Calculated properties

Sc2ZnIn3 in Fmmm, orthorhombic was studied in r²SCAN, where its cell volume per atom equals 21 Å³ per atom. Tl2U3Se6 in C2/m, monoclinic was studied in r²SCAN+rVV10, where its cell volume per atom equals 32 Å³ per atom. Within r²SCAN+rVV10, Ba6N3Br2Cl in P-3m1 is found to have a cell volume per atom of 28 Å³ per atom. KNa3Pa4O12 in Im-3 was studied in r²SCAN, where its cell volume per atom equals 15 Å³ per atom. Y2RhIrIn4 in Amm2, orthorhombic was studied in r²SCAN, where its cell volume per atom equals 22 Å³ per atom. Within r²SCAN, SrPdPt2 in R-3m is found to have a cell volume per atom of 19 Å³ per atom. Within r²SCAN, Tm2CdS4 in Fd-3m, cubic is found to have a cell volume per atom of 24 Å³ per atom. NbNiZn2 in P4/mmm, tetragonal was studied in r²SCAN, where its cell volume per atom equals 14 Å³ per atom. C4H12AuN in P4/nmm, tetragonal was studied in r²SCAN+rVV10, where its cell volume per atom equals 8 Å³ per atom. When it is measured, the volume is 8.71 Å³/atom (93 K, diffraction). Sr2Au2Ge3 in Cmcm, orthorhombic was studied in r²SCAN, where its cell volume per atom equals 23 Å³ per atom. Within r²SCAN, Ba3Ho2OsO9 in P-3m1, trigonal is found to have a cell volume per atom of 15 Å³ per atom. Within r²SCAN, La2CoAgC in P4/mmm is found to have a cell volume per atom of 21 Å³ per atom.